Computed values

According to PET-OMAD-S (machine-learned potential), the (001) surface of TiCu2 (Cmcm) (10.9 Å film) has a surface energy σ of 1.70 J/m².

At the PBEsol level, the (112̄0) face of tantalum niobium phosphide (TaNbP₂) (P6̄m2, hexagonal) (8.2 Å film) shows a surface energy σ of 2.72 J/m².

At the LDA level, a substitutional Cd impurity at the Mg site (site 2 of 3) in magnesium zinc oxide (MgZnO₂) (Cm, monoclinic) (1 in 6) shows a computed max. energy gap near EF of 1.309 eV and a computed HOMO-LUMO energy gap ΔEHL of 1.309 eV. In experiments on MgZnO2 (alloy, P63mc), the band gap is 4.5 eV (film).

At the PBEsol level, the (110) surface of B2 ScAg (Pm-3m) (7.2 Å film) shows a surface energy σ of 1.30 J/m².

At the LDA level, the (11-20) surface of TaSiC2 (R3m) (8.0 Å film) shows a work function Φ of 4.25 eV.

At the PBEsol level, CP₂Ta₃ (R32, rhombohedral) (remark: doubtful) shows a density of states within about 0.4 eV of the Fermi energy of 0.552 states/eV per atom.

According to PBE+D3(BJ), a substitutional In impurity at the Sn site (site 1 of 3) in tin germanide (Sn₃Ge₅) (P3m1, trigonal) (1 in 12) has a substitution energy E_sub of 0.30 eV.

According to PBEsol, Si substituting for Ga in GaAl3P3As (Cm) (under -1% of biaxial strain in the (001) plane (on the ordered crystal's own axes), 1 in 4) has an a of 12.80 Å, a cell length b of 3.861 Å, a lattice parameter c of 6.771 Å, an average bond length at the dopant site (4 nearest neighbors) of 2.300 Å and a ΔV_atom/V_atom of -0.482 %.